At the DFT-r2SCAN level, CoGe<sub>2</sub> [Cmce, orthorhombic] (+3% biaxial strain in the (100) plane) shows a minimum optical phonon frequency ω<sub>min</sub> at the Γ point (imaginary modes negative) of 107.8 cm^-1.
At the DFT-r2SCAN level, Pb<sub>3</sub>MgSe<sub>2</sub>Te<sub>2</sub> [R3m, rhombohedral] (+1% biaxial strain in the (10-10) plane) shows a minimum optical phonon frequency ω<sub>min</sub> at the Γ point (imaginary modes negative) of 32.82 cm^-1.
According to vdW-DF2, WGeSi [P4/mmm, tetragonal] has a minimum optical phonon frequency ω<sub>min</sub> at the Γ point (imaginary modes negative) of 104.0 cm^-1.
At the PET-MAD-S 1.6 (machine-learned potential) level, Sn<sub>2</sub>PbSi<sub>5</sub> [P-42m, tetragonal] (-2.25% uniaxial strain along [001]) shows a minimum optical phonon frequency ω<sub>min</sub> at the Γ point (imaginary modes negative) of 56.91 cm^-1.
At the DFT-HSE06 level, Rb<sub>2</sub>LuBiS<sub>4</sub> [P2/m, monoclinic] (at 4 GPa) shows a minimum optical phonon frequency ω<sub>min</sub> at the Γ point (imaginary modes negative) of 56.49 cm^-1.
According to DFT-r2SCAN, chalcopyrite AgGaS<sub>2</sub> [I-42d, tetragonal] (-3% biaxial strain in the (001) plane) has a minimum optical phonon frequency ω<sub>min</sub> at the Γ point (imaginary modes negative) of 33.22 cm^-1, an average high-frequency dielectric constant of 6.355 and a n<sub>∞</sub> (orientational average) of 2.521. When unstrained AgGaS2 (I-42d) is measured, the electronic permittivity is 5.7 (optical reflectivity). When unstrained AgGaS2 (chalcopyrite, I-42d) is measured, the refractive index is 2.4 (mid-infrared).
At the PET-MAD-S 1.6+D3(BJ) (machine-learned potential) level, Cs2RbKF4 [P2/m] (on the lattice of Cs2RbTlF4) shows a minimum optical phonon frequency ω<sub>min</sub> at the Γ point (imaginary modes negative) of 43.26 cm^-1.
According to DFT-r2SCAN, LaOs2Al2B [P4/mmm] has a minimum optical phonon frequency ω<sub>min</sub> at the Γ point (imaginary modes negative) of 84.15 cm^-1.